Computed values

| Formula | Space group | Case | experimental value | Method | Remark | Result |
|---|---|---|---|---|---|---|
| ZnTe | P6422 | - | ZnTe (F-43m): formation enthalpy -119 kJ/mol (at 298 K) | r²SCAN+rVV10 | - | formation energy per atom -0.39 eV per atom |
| orthorhombic barium aluminum oxide (Ba<sub>3</sub>AlO<sub>5</sub>) | Pnma | - | - | r²SCAN | - | cell volume per atom 17.2 Å3/atom |
| orthorhombic sodium palladium sulfide (Na<sub>2</sub>PdS<sub>2</sub>) | Cmc2<sub>1</sub> | - | - | HSE06+D3 | - | magnetic moment 0.00 μ_B/atom |
| dysprosium aluminate perovskite | - | - | - | r²SCAN | - | rigidity modulus 127 GPa; modulus of elasticity in tension 317 GPa |
| rhombohedral yttrium silver sulfide (Y<sub>2</sub>AgS) | R-3m | (10-11) surface | - | r²SCAN | - | vacuum work function 3.00 eV |
| monoclinic TlSbP<sub>2</sub>S<sub>6</sub> | P2<sub>1</sub> | - | - | r²SCAN+rVV10 | - | B<sub>0</sub> 22 GPa |
| orthorhombic gallium aluminum oxide (GaAlO<sub>3</sub>) | Pna2<sub>1</sub> | (011) surface | - | r²SCAN | may be polar | E<sub>surf</sub> 1.31 J/m^2 |
| Ca2GeO4 | Pbam | - | - | r²SCAN+rVV10 | - | B<sub>0</sub> 147 GPa |
| monoclinic silver hafnium fluoride (Ag<sub>3</sub>HfF<sub>7</sub>) | Cm | - | - | r²SCAN | - | ε<sub>elec</sub> from r2SCAN 2.99 |
| triclinic lanthanum tantalum tungsten oxide (La<sub>7</sub>Ta<sub>3</sub>W<sub>4</sub>O<sub>30</sub>) | P-1 | - | - | r²SCAN+rVV10 | - | mass per unit volume 7.91 g/cm^3; ΔE vs. competing phases -7 meV/atom; cohesive energy of the solid 7.24 eV per atom |
| tetragonal ReMnIr<sub>6</sub> intermetallic | P4/mmm | - | - | r²SCAN | - | charge-current spin polarization P<sub>j</sub> (majority spin positive) 0.00 %; minimum plasma frequency over all directions 3.13 eV; intraband plasma frequency maximised over crystal directions 5.86 eV; ρλ product 9.8 10⁻¹⁶ Ω m²; ρ<sub>0λ</sub> along the optimal transport axis 7.4 10⁻¹⁶ Ω m²; ρλ along the worst axis 27.4 10⁻¹⁶ Ω m² |
| tetragonal indium bismuth telluride (In<sub>4</sub>BiTe<sub>2</sub>) | I4<sub>1</sub>/amd | (332) surface | - | r²SCAN+rVV10 | - | E<sub>surf</sub> 0.38 J/m^2 |
| orthorhombic dysprosium indium silicide (Dy<sub>8</sub>In<sub>4</sub>Si<sub>7</sub>) | Amm2 | treated as non-magnetic | - | r²SCAN | - | formation energy per atom -0.74 eV per atom |
| monoclinic Ba<sub>3</sub>Hg<sub>8</sub>Sn<sub>3</sub> intermetallic | C2/m | (20-1) surface | - | r²SCAN | - | adsorption energy of intact NH<sub>3</sub> (r²SCAN) -0.62 eV |
| monoclinic K<sub>16</sub>TiSi<sub>7</sub>Se<sub>8</sub>S<sub>16</sub> | Cm | - | - | r²SCAN+rVV10 | - | calculated bandgap energy 2.12 eV |
| TlCu2Te3 | Cc | (101) surface | - | r²SCAN+rVV10 | - | E<sub>surf</sub> 0.50 J/m^2 |
| Sc3ZrO | P4/mmm | - | - | r²SCAN | - | rigidity modulus 37 GPa; modulus of elasticity in tension 98 GPa |
| PaSbO5 | C2/c | (10-2) surface | - | r²SCAN | - | E<sub>surf</sub> 1.13 J/m^2 |
| monoclinic hafnium molybdenum antimonide (HfMoSb<sub>4</sub>) | Cm | - | - | r²SCAN+rVV10 | - | Wulff shape elongation 1.04; percentage of total facet area from the dominant form in the equilibrium morphology 24 % |
| rhombohedral Ba<sub>16</sub>Zr<sub>3</sub>Ti<sub>12</sub>ReO<sub>48</sub> | R3m | - | - | HSE06 | - | calculated bandgap energy 2.18 eV |
| trigonal SiAs<sub>4</sub>Te<sub>7</sub> | P-3m1 | - | - | HSE06 | - | calculated smallest direct band-gap energy E<sub>g</sub>,dir 0.38 eV; calculated band gap with SOC 0.21 eV |
| Ba6ZrO8 | Fm-3m | (511) surface | - | r²SCAN | - | E<sub>surf</sub> 0.64 J/m^2 |
| rhombohedral Ni<sub>2</sub>Bi<sub>3</sub> intermetallic | R-3c | - | - | r²SCAN | - | formation energy per atom 0.03 eV per atom |
| monoclinic zirconium nitride (Zr<sub>5</sub>N<sub>6</sub>) | C2/m | - | - | r²SCAN | - | surface energy of the most stable facet and termination in the N-rich limit 1.30 J/m^2; work function Φ for the most stable facet and termination at the N-rich limit 2.60 eV |